AgBi2Se3Cl in P21/m / r²SCAN / clamped-ion dielectric permittivity ε(∞): 13.24
YAuO2 in R-3m / r²SCAN / D_calc: 8.00 g/cm^3 / energy above the convex hull of competing phases: 60 meV atom⁻¹ / cohesive energy (E_coh): 5.75 eV per atom
δ-molybdenum mononitride in P63mc / r²SCAN / width of the hyperbolic energy window: 0.00 eV / C* (CIE L*C*h): 4 / CIE 1976 lightness (L*): 78 / a* (+ red, − green): 2 / CIELAB b*: 3 / lowest principal plasma energy: 3.33 eV
FeNi2P2 in C2/m / r²SCAN / maximum local magnetic moment: 2.79 μB / magnetization: 0.00 T / magnitude of the spin polarisation P at the Fermi energy: 0.0 % / min(E_non-FM) − EFM: -74 meV per magnetic atom
LiCd2InTe4 in I-42m / r2SCAN+rVV10 / net spin moment: 0.00 μB per atom
MgPdCd in I4mm / r²SCAN / net spin moment: 0.00 μB per atom
Zr6PtSb2 in P-62m / r2SCAN, from the optical spectrum / free-carrier plasma energy: 3.22 eV
YCu2Si2 in I4/mmm / PBEsol / resistivity of a square wire of width 8 nm at 300 K: 25.7 μΩ·cm
CaLa5In2 in I4/mmm / linear response in PBEsol / electron-phonon coupling constant λ: 1.17
AgI in Cm / r²SCAN (remark: without LO-TO splitting) / ω_max(Γ): 140 cm^-1 [lab value: AgI (P63mc): highest zone-centre phonon = 112 cm⁻¹ (nanostructure, Raman scattering)]
CrSi2-type HfSn2, wavelength: 633, thickness: 10 / r2SCAN, for the best-conducting or the mean polarisation / lowest plasmon energy (best-conducting or mean polarization): 14.94 eV
rhombohedral β-copper(I) thiocyanate / r²SCAN / clamped-ion dielectric permittivity ε(∞): 4.68
TaO2 (tantalum dioxide) in I41/amd / r2SCAN+rVV10 / calculated band gap: 0.00 eV [lab value: TaO2 (P42/mnm): band gap = 0.3 eV (film, spectroscopic ellipsometry)]
MgRh2Tl in Fm-3m / isotropic Eliashberg theory in PBEsol / superconducting critical temperature Tc from the isotropic Eliashberg equations: 0.0 K
Sc3NiC4 in Immm / r2SCAN+rVV10 / volume: 11.0 Å3/atom
RbVB2O6 in Cc / r²SCAN (remark: without LO-TO splitting) / ω_max(Γ): 1442 cm^-1